DFT results

(100)-oriented tetragonal Ag4Ti surface (I4/m), 16.1 Å slab by PBEsol → DOS near EF (about ±0.2 eV) 0.671 states/eV per atom
(010)-oriented orthorhombic Cd2HgO3 surface (Imm2), 21.7 Å slab by HISS+SOC → E_vac − E_CBM 5.65 eV
tetragonal K2O (P42/mnm) by MACE-MPA-0 (machine-learned potential) → atomic volume 27.0 Å³ per atom; vs experiment: K2O (Fm-3m): volume = 22.22 Å³/atom (diffraction)
Na2Nb2Se3S (P3m1), (11-20) surface, 8.7 Å film by HSE06 → E_vac − E_VBM 4.75 eV
(101)-oriented tetragonal Co2CuPt3 surface (P4/mmm), 10.4 Å slab by PBEsol → DOS near EF (about ±0.2 eV) 0.953 states/eV per atom, electron spin polarization in an energy window around EF -52.37 %, largest single-site spin moment (m_max) 2.045 Bohr magnetons
(001)-oriented orthorhombic In2PtSc surface (Cmcm), 3.8 Å slab by r2SCAN+SOC → calculated energy band gap 0.00 eV
SrGeP2O8 (C2/c), As substituting for P, 1 in 8 by HSE06 → calculated widest DOS gap near the Fermi level EF 6.210 eV, calculated energy gap between occupied and unoccupied states 6.210 eV
(110)-oriented tetragonal Cr4Mo3 surface (I4/mmm), 6.3 Å slab by LDA → DOS near EF (about ±0.2 eV) 1.016 states/eV per atom
rhombohedral Cs5CuSb2 (R-3m) by r2SCAN → harmonic average of the effective mass of holes over crystal directions 0.936 m_e
(010)-oriented orthorhombic Al3Ga2P3Sb2 surface (Imm2), 10.1 Å slab by HSE06 → calculated energy band gap 0.86 eV
tetragonal Co8RhS8 (I4/mmm) by r2SCAN+rVV10 → DOS near EF (about ±0.4 eV) 0.433 states/eV per atom
Ca2PtP (Amm2), (010) surface, 8.6 Å film by HSE06 (remark: doubtful: it includes the strain energy of another functional's geometry) → γ_surf 0.80 J m⁻²
ordered WSe1.5Te0.5, S substitutional on Se (site 1 of 3) in a sheet, x_S = 5.56% by HSE03 (remark: doubtful: differences from other cells or methods may come from unequal k-meshes, smearings or other settings) → E_vac − E_CBM 5.06 eV
rhombohedral AlFeRu2 (R-3m), Ir substitutional on Ru, 1 in every 16 substituted by PBEsol → energy of substitution -0.41 eV
La2BiSn3O6Br3 (Cm) by HSE06 → atomic volume 20.0 Å³ per atom
pyrite-type PdS2 (Pa-3) by PBEsol → atomic volume 16.7 Å³ per atom; vs experiment: PdS2 (Pbca): volume = 18.99 Å³/atom (diffraction)